First-principles data

| Crystal | Space group | System | Theory | Result | experiment |
|---|---|---|---|---|---|
| TaSe2 (tantalum(IV) selenide) | R-3m | under biaxial strain of +1.6% in the (0001) plane | rev-vdW-DF2 | mean atomic volume 23 A^3/atom | unstrained TaSe2 (P63/mmc): volume 21.75 Å³/atom (diffraction) |
| Ti12HfIn3 | Imm2 | at 1.5 GPa | r2SCAN meta-GGA | longest Hf–neighbour distance in the first coordination sphere 2.967 Å; volume change -1.302 % | - |
| FeNi4PdSb | P4/mmm | with the lattice vectors of FePt4PdSb | DFT (PBEsol) | density of states N(E) averaged over approximately E_F ± 0.4 eV 0.869 states/eV per atom; maximum local spin moment 3.176 Bohr magnetons | - |
| LaYSbBi | R3m | - | DFT (PBEsol) | mean atomic volume 32 A^3/atom | - |
| LuInCu2Te4 | P2/m | - | r2SCAN meta-GGA | ΔE_f -0.6 eV atom⁻¹ | - |
| Ta3Hf3GeSi2 | P-62m | - | HSE06 hybrid DFT | theoretical energy gap 0.0 eV | - |
| Na2TlFeO4 | P2/m | - | HSE06 hybrid DFT | theoretical energy gap 2.6 eV | - |
| Ruddlesden–Popper Li2SrNb2O7 | I4/mmm | under biaxial strain of +1% in the (001) plane | HSE06 hybrid DFT | theoretical direct gap E_g,dir 3.481 eV; energy difference ΔE with respect to the unstrained lattice 2.402 meV per atom; mean in-plane stress (negative in compression) 3.404 GPa | - |